Q: What does revTPSS give for a nanosheet of Bi2Sb2S3Te3 in C2/m (thickness of 2 layers)?
A: The electron affinity χ is 4.8 eV.

Q: What does PET-OMAD-S (machine-learned potential) give for Nb3VTa2C6 in C2/m?
A: The G_Hill is 154.1 GPa, the Hill-averaged Young's modulus is 392.0 GPa, the highest zone-center phonon frequency of the computed cell is 721.4 cm^-1, the mixing energy relative to TaNbC2 and VNbC2 in the C2/m structure is 8.265 meV per atom, the ν (Hill average) is 0.272 and the speed of sound (longitudinal, polycrystalline) is 7.048 km s⁻¹.

Task: estimate the PBEsol result for the Ruddlesden-Popper strontium orthotitanate (001) surface in I4/mmm (12.5 Å thick).
Answer: computed lowest direct band-gap energy E_dir 2.125 eV

Q: What does HSE06@PBE give for a neutral Te antisite on the Se site in a sheet of MoSeTe (calculated in a cell of 36 atoms) (remark: doubtful)?
A: The electron affinity χ is 3.7 eV.

Q: What does PBE give for the RhCo (110) surface in P4/mmm (5.6 Å thick)?
A: The nearest-neighbor distance averaged over all atoms is 2.473 Å, the slab thickness between the outermost nuclei is 3.728 Å and the minimum distance between any two atoms is 2.353 Å.

Task: estimate the PBEsol result for O substituting for S in ZrSiS in Cmme (under +1.6% of biaxial strain in the (110) plane, 1 in 8).
Answer: substitution energy E_sub -0.7 eV

Task: estimate the PBE result for TaTiO4 in P2_1/c.
Answer: magnetization M 0.2 μB per atom

Task: estimate the r2SCAN result for a nanosheet of Sb4Se3Te3 in Pm (thickness of 2 layers) (remark: doubtful).
Answer: ionization potential (IP) 5.3 eV

Q: What does LDA give for a neutral P vacancy (next to 2 Ga and 2 In) in In2GaP3 in Imm2 (30-atom cell, from the pure elements) (remark: doubtful: it includes the strain energy of another functional's geometry)?
A: The defect formation energy is 3.1 eV.

Task: estimate the r2SCAN result for a neutral Si-on-Ti antisite (site 3 of 3) in NbTi3Si3Ge in Pm (32-atom cell, from the pure elements) (remark: doubtful: it includes the strain energy of another functional's geometry).
Answer: defect formation energy 1.7 eV

Q: What does PET-OMat-S+D3(BJ) (machine-learned potential) give for a neutral Al monovacancy in AlGaInP3 in Cm (36-atom host supercell, chemical potentials taken from the elemental phases)?
A: The defect formation energy is 4.7 eV.

Q: What does PBE give for the (11-20) surface of In2PSb in R3m (6.7 Å film)?
A: The surface energy is 0.4 J/m^2.

Task: estimate the PBE+D4 result for a (11-20) film of LiInS2 (about 8 Å thick (on the ordered crystal's own axes), with O for the outermost S).
Answer: ionization potential (IP) 5.8 eV

Task: estimate the PBE result for the (110) surface plane of tantalum arsenide (TaAs) in I4_1md (6.1 Å thick).
Answer: surface energy 1.8 J/m^2

Q: What does r²SCAN+D3(BJ) give for a (100) thin film of AlNaSi (approximately 8 Å thick, with Tl on the outermost Al sites)?
A: The work function φ is 3.7 eV.

Task: estimate the PET-OMat-S+D3(BJ) (machine-learned potential) result for a nanosheet of ZrHf3Se8.
Answer: ΔEf -1.2 eV atom⁻¹

Q: What does SCAN give for Te incorporated on the Br sublattice in cesium tetrabromopalladate(II) (Cs2PdBr4) in P4/mmm (sublattice concentration 1/16)?
A: The total spin moment ms of the cell is 1 μ_B and the largest atomic spin magnetic moment is 0.440 μ_B.

Q: What does r2SCAN give for a nanosheet of GaInSe2 (remark: doubtful)?
A: The ionization potential (IP) is 5.5 eV.

Q: What does PBE give for the Cd4S3Se (11-20) surface in P3m1 (4.2 Å thick)?
A: The nearest-neighbor distance averaged over all atoms is 2.494 Å, the slab thickness between the outermost nuclei is 2.786 Å and the minimum distance between any two atoms is 2.476 Å.

Task: estimate the PBEsol result for N incorporated on the C sublattice in rock-salt germanium carbide in Fm-3m (sublattice concentration 1/16).
Answer: N(E) within ~0.4 eV of EF 0.318 states/eV per atom

Task: estimate the PBEsol result for the Ru2NbTa (110) surface in P4/mmm (6.4 Å thick).
Answer: N(E) within ~0.2 eV of EF 0.897 states/eV per atom

Q: What does revPBE give for a neutral P antisite on the Sb site in Ga2PSb in P-4m2 (biaxially strained by +1% in the (001) plane, supercell of 32 atoms, pure-element chemical potentials) (remark: doubtful: it includes the strain energy of another functional's geometry)?
A: The defect formation energy is -0.9 eV.

Q: What does PBEsol give for the (110) surface of rock-salt InN in Fm-3m (6.6 Å film)?
A: The surface energy is 1.6 J/m^2.

Q: What does r2SCAN give for a nanosheet of 1T-tin disulfide (thickness of 4 layers)?
A: The electron affinity χ is 5.4 eV.
As measured, SnS2 (P-3m1) has an electron affinity of 4.2 eV.

Q: What does r2SCAN give for P substituting for S (site 4 of 4) in HfTiS4 in Pc (1 in 16)?
A: The lattice parameter a is 6.037 Å, the lattice parameter b is 6.149 Å, the cell length c is 6.270 Å, the ⟨dNN⟩ (dopant site, 3-fold coordination) is 2.525 Å and the relative change in volume per atom is 0.303 %.

Task: estimate the PBEsol+D3 result for a nanosheet of beta-indium monoselenide in P6_3/mmc (thickness of 3 layers).
Answer: electron affinity χ 4.6 eV
Experimentally, InSe (layered, R3m) has an electron affinity of 4.45 eV (few layers).

Q: What does PBE give for the (111) surface of C in Fd-3m (10.3 Å film, hydrogen-capped)?
A: The ionization potential (IP) is 3.6 eV.

Q: What does mBJ give for a neutral Mg monovacancy (site 2 of 2) in Zn3Cd2Mg3Se8 in Cmm2 (calculated in a cell of 32 atoms) (remark: doubtful: the moment doesn't fit the electron count, so bands are partly filled on this k-mesh)?
A: The computed largest energy gap near the Fermi level is 2.650 eV and the computed energy separation between the highest filled and lowest empty states is 0.000 eV.

Task: estimate the vdW-DF result for the rutile vanadium dioxide (001) surface (5.6 Å thick).
Answer: magnetization M 0.3 μB per atom

Q: What does PBEsol give for Mo2WO9 in Cmmm?
A: The G_Hill is 110.3 GPa, the Hill-averaged Young's modulus is 273.7 GPa and the highest zone-center phonon frequency of the computed cell is 935.2 cm^-1.

Task: estimate the PBEsol result for Cl substituting for O (site 2 of 3) in Te2GeO6 in P21/c (1 in 24).
Answer: substitution energy E_sub 2.4 eV

Q: What does PBE0@PBE give for Sn2Ge6SeS7 in Cm?
A: The computed band gap is 2.0 eV.